According to DFT (PBEsol), Ag₂AuCu₅ (Amm2) has an average DOS within approximately ±0.4 eV of the Fermi level of 0.272 states/eV per atom and a ΔE vs. Cmmm order of -9.609 meV atom⁻¹.
According to HSE06 hybrid DFT, Sr₅Ag (P4/mmm) has a volume of 47.7 Å³/atom.
At the HSE06+D3 level, Cl (Cmce) (uniaxially strained by +0.75% along [100]) shows a maximum first-shell bond length around chlorine of 1.971 Å and an average strain perpendicular to the loading direction of -0.319 %.
At the r²SCAN+SOC level, NbMo₆ (Fmmm) shows an average DOS within approximately ±0.2 eV of the Fermi level of 0.488 states/eV per atom.
At the DFT (PBEsol) level, Ba2EuSb2 (P-3m1) shows a Voigt–Reuss–Hill shear modulus of 11.63 GPa, a VRH-averaged elastic modulus E of 30.76 GPa, a C11 of 44.25 GPa, a C12 of 25.06 GPa, a C13 of 18.49 GPa and a C33 of 46.49 GPa.
According to SevenNet-l3i5 (machine-learned potential), CdO (Fm-3m) has a volume of 13.7 Å³/atom. When it is measured, the volume is 12.94 Å³/atom (diffraction).
According to r2SCAN meta-GGA, Nb3B4 (Immm) (+1.5% shear strain between [010] and [100]) has an average DOS within approximately ±0.2 eV of the Fermi level of 0.278 states/eV per atom, a strain energy Es of 1.851 meV atom⁻¹ and a σ_shear of 3.786 GPa.
According to HSE06 hybrid DFT, Ni₂AgSn (Ama2) has an average DOS within approximately ±0.2 eV of the Fermi level of 0.404 states/eV per atom.